{"compound": "sodium niobium oxide", "space_group": "R3m, no. 160", "method": "DFT-r2SCAN", "theoretical minimum direct energy gap [eV]": 3.856, "lab value": "NaNbO3 (Pbcm): smallest direct gap 4.45 eV (295 K, spectroscopic ellipsometry)"}
{"compound": "Al3In2CuO8", "space_group": "Cm, no. 8", "method": "DFT-PBEsol", "magnetic moment per atom [μB per atom]": 0.01}
{"compound": "Ag5Au3", "space_group": "Pm, no. 6", "method": "DFT-PBE", "theoretical band gap [eV]": 0.00}
{"compound": "Mg2GeHfO6", "space_group": "R3, no. 146", "method": "DFT-PBE", "CBM effective mass [mₑ]": 0.45}
{"compound": "ordered PbS0.2Se0.8", "space_group": "Immm, no. 71", "method": "DFT-PBE", "remark": "doubtful", "CBM effective mass [mₑ]": 0.14}
{"compound": "Co2CuAg", "space_group": "P3m1", "method": "RPBE", "remark": "doubtful: it includes the strain energy of another functional's geometry", "heat of formation [eV/atom]": 0.21}
{"compound": "In4PBi3", "space_group": "Amm2", "method": "MACE-MPA-0 (machine-learned potential)", "remark": "without LO-TO splitting", "ω_max(Γ) [cm^-1]": 185}
{"compound": "ordered InP0.5Sb0.5", "space_group": "R3m, no. 160", "method": "PET-OMat-S (machine-learned potential)", "V/N [Å3/atom]": 31.4}
{"compound": "ZrTiO4", "space_group": "I-4m2", "system": "+2.4% uniaxial strain along [110]", "method": "rigid-ion Morse (force field)", "V/N [Å3/atom]": 13.0}
{"compound": "Ni5Ti2Li5O12", "space_group": "C2, no. 5", "method": "PBE+U", "a-axis lattice constant [Å]": 5.026, "b-axis lattice constant [Å]": 8.948, "cell length c [Å]": 9.831, "∠(a, c) of the conventional cell [°]": 101.2}
{"compound": "α-Ti", "space_group": "P63/mmc", "system": "+1.6% biaxial strain in the (0001) plane", "method": "WC", "near-Fermi-level density of states (DOS, window half-width ≈ 0.2 eV) [states/eV per atom]": 1.076, "mean carrier speed at the Fermi energy [10⁵ m/s]": 2.712}
{"compound": "Ta3W2Pt5", "space_group": "P4/mmm", "system": "-1.5% biaxial strain in the (001) plane", "method": "PET-OMAD-S (machine-learned potential)", "ΔE vs. the undeformed cell [meV atom⁻¹]": 11.78, "mean in-plane stress (negative in compression) [GPa]": -8.111}
{"compound": "Ga2AlAs2Bi", "space_group": "I-4m2, no. 119", "method": "PET-MAD-S 1.6 (machine-learned potential)", "lowest Γ-point phonon frequency excluding acoustic modes (imaginary reported as negative) [cm^-1]": 60.75}
{"compound": "Mg4Cd3O7", "space_group": "Imm2, no. 44", "method": "DFT-r2SCAN", "longest Cd–X distance (X = first-shell neighbor) [Å]": 2.221}
{"compound": "Ga3In3As5Sb", "space_group": "Cm, no. 8", "method": "DFT-r2SCAN", "remark": "doubtful: it includes the strain energy of another functional's geometry", "heat of formation [eV/atom]": -0.35}
{"compound": "MnP-type nickel monosilicide", "space_group": "Pnma, no. 62", "system": "+0.5% uniaxial deformation along [010]", "method": "DFT-PBEsol", "longest Ni–X distance (X = first-shell neighbor) [Å]": 2.661, "⟨ε⊥⟩ [%]": -0.203}